We ran r2SCAN+rVV10 on Li₃MoO₅H [R3m] and found that its volume is 13.9 Å³/atom.
In experiments on TaCuRb2S4 (Fddd), the volume is 28.19 Å³/atom (diffraction). When TaCuRb₂S₄ [Fddd] is calculated with HSEsol, the volume is 27.9 Å³/atom.
We ran DFT-r2SCAN on Al₂La₂Si [Cmcm] and found that its volume is 25.8 Å³/atom.
In experiments on VMnLiF6 (P42nm), the volume is 11.72 Å³/atom (293 K, diffraction). We ran r2SCAN+U on VMnLiF₆ [P4₂nm] and found that its volume is 11.7 Å³/atom.
When MnRb₂Cl₅ [Cmcm] is calculated with r2SCAN+U, the volume is 30.6 Å³/atom.
Experiment gives NaBiO2 (C2/c) a volume of 15.60 Å³/atom (diffraction). We ran DFT-r2SCAN on NaBiO2 [P21/c] and found that its volume is 19.4 Å³/atom.
We ran DFT-r2SCAN on sodium yttrium molybdate [P422] and found that its volume is 12.5 Å³/atom.
Measurements on CoO2 (Cm) find a volume of 10.12 Å³/atom (diffraction). We ran r2SCAN+U on cobalt dioxide [Cmcm] and found that its volume is 10.5 Å³/atom.